We ran PBEsol on the point defect B(C) (next to 6 V) in cubic V3WC4 (No. 221) (25% B doping) and found that its lattice constant a is 4.214 Å, its mean distance from the doped site to its 6 nearest neighbours is 2.107 Å and its change in volume per atom is 1.663 %. When the point defect Zr(Ca) in hexagonal CaPt5 (No. 191) (1 out of 6) is calculated with PBEsol, the lattice constant a is 5.290 Å, the lattice constant c is 4.393 Å, the mean distance from the doped site to its 18 nearest neighbours is 3.321 Å and the change in volume per atom is -0.404 %. We ran rev-vdW-DF2 on In substituting for Sn in cotunnite-type SnCl2 (Pnma) (1 in 8) and found that its lattice constant a is 7.741 Å, its lattice constant b is 4.369 Å, its lattice constant c is 9.141 Å, its mean distance from the doped site to its 7 nearest neighbours is 2.916 Å and its change in volume per atom is -0.597 %. When trigonal ordered Ga0.5Al0.5As0.5Sb0.5 (No. 156) is calculated with PBEsol, the lattice constant a is 4.175 Å, the lattice constant c is 6.882 Å, the density is 4.688 g/cm³, the mean distance to the nearest neighbour is 2.521 Å and the shortest distance between two atoms is 2.473 Å. We ran PBE on the point defect N(O) in rutile RhO2 (1 out of 16) and found that its lattice constant a is 4.532 Å, its lattice constant c is 3.108 Å, its mean distance from the doped site to its 3 nearest neighbours is 1.907 Å and its change in volume per atom is 0.114 %. We ran PBEsol on a film, in (100) orientation, of PdNi (thickness ≈ 13 Å, indexed as {111} in the underlying cubic cell) and found that its lattice constant a is 2.661 Å, its lattice constant b is 4.438 Å, its mean distance to the nearest neighbour is 2.503 Å and its height between the outermost atoms is 10.80 Å. When HfSiS (P4/nmm) is calculated with PBE, the lattice constant a is 3.526 Å, the lattice constant c is 8.100 Å, the density is 7.872 g/cm³, the mean distance to the nearest neighbour is 2.601 Å and the mean distance from Hf to its 9 nearest neighbours is 2.738 Å. In the lab, HfSiS (P4/nmm) shows a = 3.52, c = 8 Å (tetragonal PbFCl type). We ran LDA on Sn substituting for Si (next to 4 Al, 2 In and 3 Mg) in MgInAl2Si2 (Pmn21) (1 in 8) and found that its lattice constant a is 4.027 Å, its lattice constant b is 7.360 Å, its lattice constant c is 7.624 Å, its mean distance from the doped site to its 9 nearest neighbours is 2.916 Å and its change in volume per atom is 3.111 %. When BaSiN2 (Cmce) is calculated with PBEsol, the lattice constant a is 5.615 Å, the lattice constant b is 11.38 Å, the lattice constant c is 7.582 Å, the density is 5.302 g/cm³, the mean distance to the nearest neighbour is 2.002 Å and the mean distance from Ba to its 6 nearest neighbours is 2.865 Å. When it is measured, a = 5.605, b = 11.361, c = 7.585 Å (150 K, diffraction, on the paper's own axes). We ran PBEsol on tetragonal Co3S4 (No. 141) and found that its lattice constant a is 6.469 Å and its lattice constant c is 9.148 Å. When monoclinic Pt4Pd (No. 12) is calculated with PBE, the lattice constant a is 4.841 Å, the lattice constant b is 2.798 Å, the lattice constant c is 11.58 Å, the density is 18.96 g/cm³, the mean distance to the nearest neighbour is 2.792 Å and the mean distance from Pd to its 12 nearest neighbours is 2.793 Å. We ran PBEsol on rhombohedral ordered MgS0.5Se0.5 (No. 166) and found that its lattice constant a is 3.757 Å, its lattice constant c is 18.41 Å, its density is 3.533 g/cm³, its mean distance to the nearest neighbour is 2.640 Å and its mean distance from S to its 6 nearest neighbours is 2.622 Å. We ran PBE+D3(BJ) on monoclinic ordered W0.5Mo0.5Se2 (No. 8) and found that its lattice constant a is 12.83 Å, its lattice constant b is 3.282 Å, its lattice constant c is 5.687 Å, its density is 8.355 g/cm³, its mean distance to the nearest neighbour is 2.529 Å and its β of the conventional cell is 98.51 °. When MoGeSi (I4mm) is calculated with PBEsol, the lattice constant a is 3.243 Å and the lattice constant c is 8.006 Å. When Hf substituting for Si in willemite-II Si3N4 (I-43d) (1 in 12) is calculated with PBEsol, the lattice constant a is 6.542 Å, the mean distance from the doped site to its 4 nearest neighbours is 2.013 Å and the change in volume per atom is 4.018 %. We ran r2SCAN on rhombohedral MoSi7C8 (No. 160) and found that its lattice constant a is 3.087 Å and its lattice constant c is 61.93 Å.